ZrPtSSe3 in Pm, #6 by rev-vdW-DF2 → volume 22.2 Å³/atom
monoclinic hafnium(IV) oxide in P2_1/c, #14 by PW91 → volume 11.7 Å³/atom [experiment: volume = 11.53 Å³/atom (diffraction)]
Sc2InGaO6 in P-6m2, #187 by MACE-MPA-0 (machine-learned potential) → volume 12.4 Å³/atom
SrZn2N2 in P2/m, #10, uniaxially strained by +1.6% along [100] by rev-vdW-DF2 → density of states within about 0.2 eV of the Fermi energy 0.213 states/eV per atom, strain energy 1.222 meV atom⁻¹, applied uniaxial stress (σ > 0 for tension) 1.411 GPa
ZnSiO3 (zinc metasilicate) in Ibam, #72 by GGA-PBEsol → d_max from O to its first coordination shell 1.640 Å
AgSb2Au in Cmmm, #65 by revPBE (remark: doubtful: it includes the strain energy of another functional's geometry) → E_form 0.24 eV atom⁻¹
MnIrGa2 in P4/mmm, #123 by GGA-PBE → density of states within about 0.2 eV of the Fermi energy 0.374 states/eV per atom, average band velocity magnitude at EF 5.652 10⁵ m/s, spin polarization near the Fermi level -11.23 %, highest spin magnetic moment among all atomic sites 2.399 μ_B
SnSi3O8 in P3m1, #156 by DFT-LDA → volume 19.2 Å³/atom